compound  symmetry  system  theory  remark  result  measured
BaGa₅ intermetallic  -  (10-10) film, thickness of about 8 Å, with substitution of the outermost Ga by Au  DFT-LDA  -  workfunction 4.16 eV  -
Ir₂Sn₃ intermetallic  C2/c  (110)-oriented surface, thickness t = 10.3 Å  BLYP  doubtful: it includes the strain energy of another functional's geometry  surface energy σ 0.87 J/m^2  -
cesium potassium cadmium phosphide (Cs₂K₂CdP₂)  R-3m  neutral Cs-on-K antisite, supercell size: 49 atoms, reference: pure elements  DFT (PBEsol)  -  formation energy E_f 0.01 eV  -
Ta4CoP  P4/mcc  -  HSE06 hybrid DFT  -  N(E) within ~0.4 eV of E_F 0.429 states/eV per atom  -
Ir2NiGe4  C2/m  -  HSE06 hybrid DFT  -  N(E) within ~0.2 eV of E_F 0.242 states/eV per atom  -
hafnium tantalum niobium carbide (HfTa₂NbC₄)  Pmm2  neutral vacant Nb site, supercell size: 32 atoms, reference: pure elements  SOGGA  doubtful: it includes the strain energy of another functional's geometry  formation energy E_f 5.62 eV  -
ordered Mg₂IrGe₀.₅Si₀.₅  P-6m2  (11-20)-oriented surface, thickness t = 8.4 Å  DFT (PBEsol)  -  computed electronic band gap 0.00 eV  -
AgRhF5  C2/c  neutral F vacancy (site 1 of 3), 28-atom cell, from the pure elements  r2SCAN+rVV10  doubtful: it includes the strain energy of another functional's geometry  formation energy E_f 3.40 eV  -
Ti₆AlPb intermetallic  P-3m1  -  r2SCAN meta-GGA  -  atomic volume 17.5 A^3/atom  -
GaMoO₄F  P4/nmm  -  SevenNet-l3i5+D3(BJ) (machine-learned potential)  -  G_Hill 41.92 GPa; E_VRH 109.5 GPa; c11 191.8 GPa; c12 71.94 GPa; c13 54.25 GPa; c33 126.1 GPa  -
breyite (monocalcium silicate)  -  substitutional Zr on the Ca site (site 2 of 3), 1 out of 6  DFT (PBEsol)  doubtful: the moment doesn't fit the electron count, so bands are partly filled on this k-mesh  net spin magnetisation per cell 1.888 μ_B; largest atomic spin magnetic moment 1.111 μ_B  -
In₄Ga₃PAs₆  P1  neutral As-on-Ga antisite (site 3 of 3), supercell size: 28 atoms, reference: pure elements  MACE-MPA-0 (machine-learned potential)  -  formation energy E_f 1.57 eV  -
cesium thallium antimonide (Cs₂TlSb)  P2₁/m  -  DFT (PBEsol)  -  CBM effective mass 0.62 m0  -
sodium hydride  Fm-3m  -  PET-OMAD-S (machine-learned potential)  -  atomic volume 13.8 A^3/atom  volume = 14.53 Å³/atom (diffraction)
cesium indium bismuth iodide (Cs₂InBiI₆)  R-3  (10-10)-oriented surface, thickness t = 5.1 Å  DFT-LDA  -  computed electronic band gap 1.17 eV  -
Y₃CuGeS₇  P6₃  -  MS1  -  computed max. energy gap near E_F 2.252 eV; computed E_LUMO − E_HOMO 2.252 eV  band gap = 2.12 eV (hexagonal, approximate value)